How well do first-principles methods describe Sm3Rh4Sn13 (Pm-3n)?

### Volume
| source | value | notes |
|---|---|---|
| r2SCAN meta-GGA | 22.91 Å³/atom | calculated |
| experiment | 22.51 Å³/atom | diffraction |